Calculated properties

Formula & Space group & Case & Theory & Remark & Result & observed \\
\hline
Ta₃Pb & I-42m & - & r2SCAN & - & volume 20.0 Å³/atom & - \\
MnFe₂Ni & P4/mmm & ε_biax = -0.8% in the (001) plane & OFR2 & doubtful & density of states within about 0.2 eV of the Fermi level 0.931 states/eV per atom; mean Fermi velocity 3.375 10⁵ m/s; spin polarisation near the Fermi level 15.89 %; largest spin moment on one atom 2.043 μB & - \\
MnPd₂Co₃ & C2/m & - & r2SCAN & doubtful: two programs disagree under PBEsol & magnetic moment 1.74 μB/atom & - \\
PbHfS₃ & Pm-3m & - & LDA (VWN) & - & electron effective mass 0.22 m_e & - \\
Sr₂SnPbO₆ & C2/m & - & MACE-MPA-0 (machine-learned potential) & - & lowest optical phonon at the zone centre (negative if imaginary) 66.82 cm⁻¹ & - \\
AgS₂TaO₇ & Cmcm & - & r2SCAN+D3(BJ) & doubtful & electron effective mass 2.10 m_e & - \\
MgGa₂ & I4/mmm & - & WC & - & density of states within about 0.2 eV of the Fermi level 0.375 states/eV per atom & - \\
CaPdMg6 & P4/mmm & - & PET-OMAD-S (machine-learned potential) & without LO-TO splitting & highest zone-center phonon 284 cm-1 & - \\
CsRb₃Pd₂H₈ & P-4 & - & HSE06 & - & lattice constant a 5.982 Å; lattice constant c 8.750 Å; density 3.237 g/cm³; mean distance to the nearest neighbour 2.041 Å; shortest distance from Cs to its first shell of neighbours 3.049 Å; longest distance from Cs to its first shell of neighbours 3.189 Å & - \\
ε-Fe₃N & - & up-down-up-down spin configuration & PBEsol & doubtful & energy relative to the parallel start 143.3 meV per Fe atom & - \\
UPd5Al2 & I4/mmm & +0.75% biaxial strain in the (110) plane & r2SCAN & - & magnetic moment 0.29 μB/atom & - \\
MoPd₇ & I4/mmm & - & r2SCAN & - & density of states within about 0.2 eV of the Fermi level 0.846 states/eV per atom & - \\
PbCu₂SiTe₄ & I222 & - & PET-OMat-S (machine-learned potential) & - & lowest optical phonon at the zone centre (negative if imaginary) -47.57 cm⁻¹ & - \\
Ti3AlTe6 & R-3 & - & PET-OMat-S (machine-learned potential) & - & bulk modulus 26 GPa & - \\
C₁₀H₁₆O₅ & P1 & 0.5 GPa & HSE06+D3(BJ) & - & calculated band gap 7.16 eV & - \\
Ru₅NiCu₄ & P3m1 & - & PBEsol & - & density 10.85 g/cm³; mean distance to the nearest neighbour 2.562 Å; lattice constant a 2.628 Å; lattice constant c 20.93 Å; mean distance from the Ru site to its 12 nearest neighbours 2.614 Å & - \\
Ba₂Na₂Te₂Se & C2/m & - & HSE06 & - & calculated band gap 2.72 eV & - \\
Sn4AtI7 & Cm & - & HSE06 & - & calculated band gap 2.23 eV & - \\
Cs2AuSb & Cmcm & - & PET-OMat-S (machine-learned potential) & without LO-TO splitting & highest zone-center phonon 162 cm-1 & - \\
Pt3Cu3Ga2 & Pmmm & - & HSE06 & - & density of states within about 0.2 eV of the Fermi level 0.177 states/eV per atom; shear modulus (Hill average) 69.63 GPa; Young's modulus (Hill average) 185.1 GPa; Poisson's ratio (Hill average) 0.329; longitudinal speed of sound in a polycrystal 4.448 km/s; transverse speed of sound in a polycrystal 2.244 km/s & - \\
FeCoSn & P3m1 & - & SOGGA11 & - & magnetic moment 1.00 μB/atom & FeCoSn (P63/mmc): saturation moment per atom = 0.98 μB (polycrystal, 5 K, SQUID magnetometry) \\
VRuGa & P63/mmc & - & PET-OMat-S (machine-learned potential) & - & lowest optical phonon at the zone centre (negative if imaginary) -107.4 cm⁻¹ & - \\
C11H20N2O3 & P1 & at 2 GPa & HSE06+D3(BJ) & - & calculated band gap 6.40 eV & - \\
Ti₂MoSi₂ & P4/mbm & - & PBEsol & - & formation energy -0.79 eV/atom & - \\
CaMgAu₄ & F-43m & - & SevenNet-0 (machine-learned potential) & - & bulk modulus 89 GPa & - \\
BaC₂ & C2/c & - & HSE12s & - & volume 23.1 Å³/atom & - \\
H₆InGaN₂F₆ & Cm & +2% (001) biaxial strain, out-of-plane dimension fixed & PET-OMat-S+D3(BJ) (machine-learned potential) & - & energy relative to the unstrained cell 2.263 meV/atom; mean in-plane stress, positive in tension 1.705 GPa & - \\
CsCa₂BiO₅ & Immm & - & PBEsol & - & volume 16.0 Å³/atom & - \\
KV₂Br₆ & P-31m & without spin polarization & r2SCAN & - & volume 30.0 Å³/atom & - \\
Cd₂Zn₃S₃Se₂ & R3m & uniaxially strained by +0.8% along [0001] & Stillinger-Weber (force field) & - & energy relative to the unstrained cell 0.536 meV/atom; uniaxial stress, positive in tension 0.916 GPa & - \\
RbTaI₆ & C2/m & - & HSE06+D3 & - & calculated band gap 1.56 eV & - \\
Cd₃Y₃RhCuZn & P-62c & - & MACE-MPA-0 (machine-learned potential) & - & shear modulus (Hill average) 28.20 GPa; Young's modulus (Hill average) 74.65 GPa; elastic constant C11 103.9 GPa; elastic constant C12 45.95 GPa; elastic constant C13 62.73 GPa; elastic constant C33 84.36 GPa & - \\